Computed values

1. SnSiO4 [Cmmm], (010) surface, 9.6 Å film: LDA ionization energy 7.3 eV
2. AuBr [P42/ncm]: LDA (remark: doubtful: it includes the strain energy of another functional's geometry) energy of formation -0.2 eV/atom; vs experiment: formation enthalpy -14 kJ/mol (powder, 298.15 K, evaluated thermochemical table)
3. MnFeCo2B2 [Fmm2, no. 42]: PET-OMat-S (machine-learned potential) energy of mixing from FeCoB and MnCoB in the Fmmm structure 15.84 meV/atom
4. SnPtSe4, sheet: WC ionization energy 5.5 eV
5. In2GaPAs2 [Imm2]: HSE03 calculated widest gap near the Fermi level 0.745 eV, calculated gap between filled and empty levels 0.745 eV
6. half-Heusler ZrCoSb, neutral point defect Co_Sb, supercell of 24 atoms: PBEsol mean outward shift of the defect site's first shell of neighbours -0.048 Å, largest shift of a host atom 0.048 Å
7. Fe7Co [Im-3m, no. 229], point defect Zn_Fe (next to 8 Fe), dopant: Zn, 3.57%: PBEsol lattice constant a 5.607 Å, mean distance from the doped site to its 8 nearest neighbours 2.458 Å, change in volume per atom 0.531 %
8. HgGeCl6, nanosheet: LDA ionization energy 7.6 eV
9. InSb, (10-10) film, about 12 Å thick, with P for the outermost Sb: r²SCAN calculated smallest direct gap 0.689 eV
10. In3AlN4 [P3m1, no. 156], neutral point defect V_In (site 3 of 3), supercell of 32 atoms: r²SCAN calculated widest gap near the Fermi level 0.417 eV, calculated gap between filled and empty levels 0.417 eV
11. NbC(110) surface [F-43m, no. 216], t_film = 6.8 Å: rev-vdW-DF2 work function 4.2 eV; vs experiment: NbC (Fm-3m): work function 4.1 eV
12. Rb2Pd3Se4 [Fddd, no. 70]: PBEsol calculated widest gap near the Fermi level 0.854 eV, calculated gap between filled and empty levels 0.854 eV
13. fcc Pd, neutral point defect H_i, supercell of 27 atoms: PBEsol largest shift of a host atom 0.023 Å
14. Zn4ZrP2As2 [P4/mmm, no. 123], neutral point defect P_Zn, 36-atom simulation cell, with respect to the elemental phases: PBEsol defect formation energy 1.0 eV
15. AlCl3 [C2/m], sheet, 2 layers: r2SCAN+D4 ionization energy 8.2 eV
16. Cs2FI [P4/mbm], (100) surface, 13.1 Å film: HSE06 electron affinity 0.8 eV
17. HfTi2NbN4 [P-1, no. 2], neutral point defect V_N (next to 2 Hf, 1 Nb and 3 Ti), 32-atom simulation cell, with respect to the elemental phases: r²SCAN defect formation energy 3.0 eV
18. MgZn3Te4 [P-43m, no. 215]: PBE mean electron mass 0.10 m_e
19. Zr3NbMo2N6 [Cm, no. 8]: optB88-vdW energy of formation -1.2 eV/atom
20. SnSiGeN4 [Pm, no. 6]: r²SCAN (remark: doubtful: two programs disagree under PBEsol) hole mass (harmonic mean over directions) 6.047 m_e
21. Hf2Pd [I4/mmm, no. 139], neutral point defect Pd_Hf, Hf-rich environment, 27 atoms per supercell: PBEsol defect formation energy 2.0 eV
22. half-Heusler TiNiSi(110) surface, t_film = 5.9 Å: PBE mean distance to the nearest neighbour 2.342 Å, distance between the film's outermost nuclei 3.936 Å, shortest distance between two atoms 2.323 Å
23. CuO [P6_3mc, no. 186], point defect Cl_O, sublattice concentration 1/18: PBEsol substitution energy 0.2 eV
24. gamma-TaNO(001) surface, t_film = 12.8 Å: PBEsol ionization energy 6.1 eV